{"formula": "cubic Si₃As₄Te₁₂", "sg": "I4̄3d, cubic", "xc": "r2SCAN+rVV10", "density [g cm⁻³]": 3.95, "energy above the convex hull of competing phases [meV/atom]": 120, "cohesive energy of the solid [eV/atom]": 2.91}
{"formula": "tetragonal W₄Ta", "sg": "I4/mmm, tetragonal", "xc": "r2SCAN meta-GGA", "net spin moment [μB/atom]": 0.00}
{"formula": "A15 NiV₃", "case": "double counting: fixed, kelvin: 600", "xc": "r2SCAN+DMFT at 600 K with a fixed double counting", "percentage of magnetic-ion-derived states at the poorer edge of the DMFT gap E_g, reported as 0 if E_g is zero or set by a wide band [%]": 0.00}
{"formula": "monazite-type yttrium phosphate", "xc": "an estimate of Ce³⁺'s light (PBEsol ΔSCF and a learned potential's force constants, scaled to measurement)", "estimated Ce³⁺ 5d–4f photoluminescence (PL) energy [eV]": 3.85}